Within DFT (PBEsol), GaB12C2 (R-3m, no. 166) (uniaxial strain ∥ [0001]: -2.4%) is found to have a mean transverse strain ε_trans of 0.217 %.
CsRbSnF6 (P3m1, no. 156) was studied in DFT (PBEsol) (remark: doubtful), where its hole conductivity effective mass (directional harmonic mean) equals 8.163 m₀.
Within Stillinger-Weber (force field), ordered Cd0.5Hg0.5Se0.5Te0.5 (Pmm2, no. 25) is found to have a cell volume per atom of 31 Å^3/atom.
ordered MgS0.8Se0.2 (R3m, no. 160) was studied in r²SCAN+D4, where its hole conductivity effective mass (directional harmonic mean) equals 0.751 m₀.
Within PET-OMat-S (machine-learned potential), rhombohedral BiFeO3 (R3c, no. 161) (ε_biax = -1% in the (10-10) plane) (remark: not the ground state) is found to have a cell volume per atom of 13 Å^3/atom. In the lab, unstrained BiFeO3 (R3c) shows a volume of 12.47 Å³/atom (295 K, diffraction).
Within DFT (r2SCAN), V2W3C2N3 (Pm, no. 6) is found to have a density of electronic states g(E) within roughly 0.2 eV on either side of the Fermi level of 0.182 states/eV per atom.
A 2D slab of SnS2 (+0.75% in-plane biaxial strain) was studied in HSE06@PBE, where its calculated minimum direct band gap equals 2.709 eV.
Within DFT (PBEsol), WMo5N6 (C2/m, no. 12) (uniaxial strain ∥ [001]: +2%) is found to have a unit-cell edge length a of 14.63 Å, a lattice parameter b of 2.816 Å, a unit-cell edge length c of 5.778 Å, a ρ of 10.43 g cm⁻³, an average nearest-neighbor distance of 2.167 Å and a d_min(W–first shell) of 2.162 Å.
Within PBE+D3(BJ), WMo3Se3S3Te2 (Pm) is found to have a CBM effective mass of 0.49 m₀.
Within DFT (PBEsol), InGa2As3 (Imm2, no. 44) (under biaxial strain of +1% in the (010) plane, other dimensions fixed) (remark: without LO-TO splitting) is found to have a maximum zone-center phonon frequency (no LO-TO splitting) of 250 cm^-1.
Within vdW-DF2, Ba2BiTaO6 (Pmm2) (+3% biaxial strain in the (100) plane) is found to have a cell volume per atom of 20 Å^3/atom.
Within WC, a 2D slab of Nb5S8 is found to have a calculated electronic band gap of 0.0 eV.
Within PET-OMAD-S (machine-learned potential), AlCu (P4/mmm, no. 123) (ε_biax = -1% in the (110) plane) (remark: doubtful: it relaxed to a cell whose proportions differ from the given one's by over 8%) is found to have an elastic strain energy of 2.071 meV/atom and a mean in-plane stress σ∥ (positive = tensile) of -2.524 GPa.
AlInGa2Zn2O8 (Pm) (-0.5% uniaxial strain along [100]) was studied in DFT (PBEsol), where its unit-cell edge length a equals 5.574 Å, its lattice parameter b equals 3.217 Å, its unit-cell edge length c equals 8.738 Å, its ρ equals 5.849 g cm⁻³, its average nearest-neighbor distance equals 1.938 Å and its d_min(O–first shell) equals 1.849 Å.
Within DFT (PBEsol), ordered GeSe0.5Te0.5 (R-3m, no. 166) is found to have a unit-cell edge length a of 4.058 Å, a unit-cell edge length c of 19.80 Å, a ρ of 6.208 g cm⁻³ and an average nearest-neighbor distance of 2.835 Å.
A 2D slab of WO2 was studied in DFT (PBE), where its E_vac − E_CBM equals 5.2 eV.